DFT results

crystal; symmetry; system; method; result; expt.
ZnCdSSe; P3m1; -2.25% equibiaxial strain in (0001); DFT-LDA; "lattice constant a 3.865 Å; cell parameter along the c axis 6.749 Å; D_calc 5.493 g/cc; mean NN distance 2.382 Å; min. Zn–1NN distance 2.337 Å; longest Zn–neighbour distance in the first coordination sphere 2.394 Å"; -
BeBr2; Ibam; -2.4% uniaxial strain along [001]; PBE+D3(BJ); "lattice constant a 5.512 Å; unit cell dimension b 10.53 Å; cell parameter along the c axis 5.367 Å; D_calc 3.601 g/cc; mean NN distance 2.183 Å; min. Be–1NN distance 2.183 Å"; "BeBr2 (Ibam): a = 5.569, b = 10.405, c = 5.543 Å (diffraction, on the paper's own axes); unstrained BeBr2 (orthorhombic, Ibam): density 3.465 g/cm³ (298 K)"
Pb₆Ir₃Eu; Cmcm; -; PBE+U; "lattice constant a 8.420 Å; unit cell dimension b 27.58 Å; cell parameter along the c axis 4.494 Å"; -
MnLiRb₃O₄; C2/c; -; PBE+U; "lattice constant a 11.09 Å; unit cell dimension b 10.08 Å; cell parameter along the c axis 6.281 Å; conventional-cell β 104.9 °"; -
ZrSnS2Se2; P3m1; -; rev-vdW-DF2; "lattice constant a 3.727 Å; cell parameter along the c axis 12.11 Å; D_calc 4.926 g/cc; mean NN distance 2.647 Å"; -
W3MoO12; P4/mmm; -3% uniaxial strain along [001]; DFT (PBEsol); "lattice constant a 7.624 Å; cell parameter along the c axis 3.690 Å; D_calc 6.499 g/cc; mean NN distance 1.874 Å; min. O–1NN distance 1.845 Å; longest O–neighbour distance in the first coordination sphere 1.911 Å"; -
Sn₂Zn₃MgSi₂N₈; C2; -; DFT (PBE); "lattice constant a 6.602 Å; unit cell dimension b 8.964 Å; cell parameter along the c axis 6.602 Å; D_calc 5.322 g/cc; mean NN distance 1.885 Å; conventional-cell β 90.00 °"; -
GeC; Pm; +1% uniaxial deformation along [100]; DFT (PBE); "lattice constant a 5.066 Å; unit cell dimension b 2.809 Å; cell parameter along the c axis 7.485 Å; D_calc 5.541 g/cc; mean NN distance 1.830 Å; min. Ge–1NN distance 2.047 Å"; -
GeSb₂SeTe₃; Cm; -; rev-vdW-DF2; "lattice constant a 27.28 Å; unit cell dimension b 4.216 Å; cell parameter along the c axis 7.296 Å; D_calc 6.177 g/cc; mean NN distance 2.904 Å; conventional-cell β 94.62 °"; -
Pt₃HfSi₄; Pm; -; r2SCAN meta-GGA; "lattice constant a 5.663 Å; unit cell dimension b 3.636 Å; cell parameter along the c axis 6.237 Å; D_calc 11.33 g/cc; mean NN distance 2.469 Å; conventional-cell β 90.64 °"; -
TaV3O8; Amm2; -1% uniaxial strain along [010]; DFT (PBEsol); "lattice constant a 5.930 Å; unit cell dimension b 5.664 Å; cell parameter along the c axis 8.555 Å; D_calc 5.338 g/cc; mean NN distance 1.819 Å; min. V–1NN distance 1.681 Å"; -
Au₂O₃; Fdd2; -; DFT (PBEsol); "lattice constant a 10.47 Å; unit cell dimension b 12.81 Å; cell parameter along the c axis 3.910 Å; D_calc 11.19 g/cc; mean NN distance 1.979 Å; min. O–1NN distance 1.959 Å"; a = 10.52, b = 12.827, c = 3.838 Å (diffraction, on the paper's own axes), density 10.61 g/cm³
ordered Sn₀.₅Ge₀.₂₅Si₀.₂₅; P4̄m2; -; r2SCAN meta-GGA; "lattice constant a 4.292 Å; cell parameter along the c axis 6.068 Å; D_calc 5.023 g/cc; mean NN distance 2.621 Å"; -
Sn₂Cu₃Ni₃; P6̄m2; -; DFT (PBEsol); "lattice constant a 5.345 Å; cell parameter along the c axis 4.223 Å; D_calc 9.601 g/cc; mean NN distance 2.561 Å; min. Sn–1NN distance 2.639 Å; longest Sn–neighbour distance in the first coordination sphere 2.680 Å"; -
PbCsClBr₂; P4/mmm; -; DFT (PBE); "lattice constant a 6.021 Å; cell parameter along the c axis 5.699 Å; D_calc 4.303 g/cc; mean NN distance 3.173 Å"; -
NiCo₃Si₈; Cmmm; -; DFT (PBEsol); "lattice constant a 7.539 Å; unit cell dimension b 10.64 Å; cell parameter along the c axis 3.758 Å; D_calc 5.068 g/cc; mean NN distance 2.294 Å; min. Co–1NN distance 2.289 Å"; -
Pt₂TaY; Amm2; -; DFT (PBEsol); "lattice constant a 4.321 Å; unit cell dimension b 3.365 Å; cell parameter along the c axis 10.31 Å; D_calc 14.62 g/cc; mean NN distance 2.751 Å"; -
WGeSiO₆; P2; +1.5% uniaxial deformation along [001]; DFT (PBE); "lattice constant a 4.698 Å; unit cell dimension b 6.435 Å; cell parameter along the c axis 5.419 Å; D_calc 4.248 g/cc; mean NN distance 1.706 Å; min. Si–1NN distance 1.639 Å"; -
WMoTe4; -; sheet; DFT (PBEsol); "lattice constant a 3.421 Å; unit cell dimension b 6.263 Å; mean NN distance 2.726 Å; geometric thickness (center to center of the outermost atoms) 4.144 Å; min. Te–1NN distance 2.687 Å; longest Te–neighbour distance in the first coordination sphere 2.806 Å"; -
In₃Sc₂YN₆; Cm; -; DFT (PBEsol); "lattice constant a 16.97 Å; unit cell dimension b 3.282 Å; cell parameter along the c axis 5.654 Å; D_calc 6.763 g/cc; mean NN distance 2.283 Å; conventional-cell β 108.7 °"; -
ZnCd₂MgS₄; Pm; -1.2% equibiaxial strain in (001); DFT (PBEsol); "lattice constant a 6.464 Å; unit cell dimension b 3.950 Å; cell parameter along the c axis 7.045 Å; D_calc 4.087 g/cc; mean NN distance 2.397 Å; min. Cd–1NN distance 2.484 Å"; -
LiCa2Co3O6; Fmmm; -; PBE+U; "lattice constant a 8.188 Å; unit cell dimension b 10.62 Å; cell parameter along the c axis 12.77 Å"; -
GaB2N2Sb; Cm; at 8 GPa; rVV10; "lattice constant a 6.696 Å; unit cell dimension b 5.938 Å; cell parameter along the c axis 5.082 Å; D_calc 4.548 g/cc; mean NN distance 1.603 Å; min. Ga–1NN distance 2.029 Å"; -
Ni₃Pt₃Fe₂; P4mm; -; DFT (PBEsol); "lattice constant a 3.745 Å; cell parameter along the c axis 7.169 Å; D_calc 14.41 g/cc; mean NN distance 2.519 Å; min. Pt–1NN distance 2.549 Å; longest Pt–neighbour distance in the first coordination sphere 2.751 Å"; -
TiSiC₂; R3m; +1.6% uniaxial deformation along [112̄0]; DFT (PBEsol); "lattice constant a 3.171 Å; cell parameter along the c axis 15.94 Å; D_calc 3.554 g/cc; mean NN distance 1.927 Å; min. C–1NN distance 1.900 Å; longest C–neighbour distance in the first coordination sphere 2.066 Å"; -
TbFeP2; P4/nmm; -; DFT (PBE); "lattice constant a 3.725 Å; cell parameter along the c axis 9.500 Å"; -
Se; P3₁21; -; PBE+D3(BJ); "lattice constant a 4.040 Å; cell parameter along the c axis 5.135 Å; D_calc 5.420 g/cc; mean NN distance 2.445 Å; min. Se–1NN distance 2.445 Å; longest Se–neighbour distance in the first coordination sphere 2.445 Å"; a = 4.366, c = 4.959 Å (grey hexagonal), density 4.81 g/cm³ (hexagonal chains, 298 K)
TiO₂; Pnma; -; DFT (PBEsol); "lattice constant a 5.910 Å; unit cell dimension b 3.718 Å; cell parameter along the c axis 9.008 Å; D_calc 2.679 g/cc; mean NN distance 1.822 Å"; TiO2 (rutile, P42/mnm): density 4.25 g/cm³ (from X-ray cell)
Co₅RhW₂; Amm2; -; DFT (PBEsol); "lattice constant a 4.095 Å; unit cell dimension b 5.160 Å; cell parameter along the c axis 8.830 Å; D_calc 13.62 g/cc; mean NN distance 2.489 Å; min. W–1NN distance 2.472 Å"; -
ordered Ge₀.₅Si₂.₅N₄; Pm; -1.5% equibiaxial strain in (001); DFT (PBE); "lattice constant a 7.607 Å; unit cell dimension b 2.913 Å; cell parameter along the c axis 7.782 Å; D_calc 3.586 g/cc; mean NN distance 1.742 Å; min. N–1NN distance 1.725 Å"; -
Eu₂OI₂; Ibam; -; PBE+U; "lattice constant a 7.718 Å; unit cell dimension b 12.90 Å; cell parameter along the c axis 6.492 Å"; a = 7.428, b = 13.071, c = 6.489 Å (single crystal, single-crystal diffraction, on the paper's own axes)
Hf2Au3Ga3; Amm2; -; DFT (PBEsol); "lattice constant a 4.655 Å; unit cell dimension b 5.964 Å; cell parameter along the c axis 9.999 Å; D_calc 13.84 g/cc; mean NN distance 2.819 Å"; -